[first-order quasi-harmonic phonons in HSE06 (with r2SCAN's k-mesh correction)] ZnCN2 (I-42d): HSE06 equilibrium volume at room temperature with phonon contributions = 13.52 Å3/atom, fraction of the positive contribution to thermal expansion canceled by modes with negative Grüneisen parameters at room temperature (HSE06) = 68 %, linear thermal expansion coefficient along the a axis at room temperature (HSE06) = 4.0 ppm/K, HSE06 linear thermal expansivity parallel to b at room temperature = 4.0 ppm/K, thermal expansion coefficient along the c axis at room temperature (HSE06) = -3.4 ppm/K, minimum linear thermal expansion coefficient over all directions at room temperature (HSE06) = -3.4 ppm/K [observed: volume 13.16 Å³/atom (293 K, diffraction)]
[first-order quasi-harmonic phonons in HSE06 (with r2SCAN's k-mesh correction)] Bi2W3O10(TeO3)2 (C2/c): HSE06 equilibrium volume at room temperature with phonon contributions = 14.29 Å3/atom, fraction of the positive contribution to thermal expansion canceled by modes with negative Grüneisen parameters at room temperature (HSE06) = 7 %
[first-order quasi-harmonic phonons in HSE06 (with r2SCAN's k-mesh correction)] β-FeP4: HSE06 equilibrium volume at room temperature with phonon contributions = 14.48 Å3/atom, fraction of the positive contribution to thermal expansion canceled by modes with negative Grüneisen parameters at room temperature (HSE06) = 0.00 % [observed: volume 14.55 Å³/atom (diffraction)]
[first-order quasi-harmonic phonons in HSE06 (with r2SCAN's k-mesh correction)] CaAl4O7 (C2/c): HSE06 equilibrium volume at room temperature with phonon contributions = 12.53 Å3/atom, fraction of the positive contribution to thermal expansion canceled by modes with negative Grüneisen parameters at room temperature (HSE06) = 26 % [observed: volume 12.32 Å³/atom (diffraction)]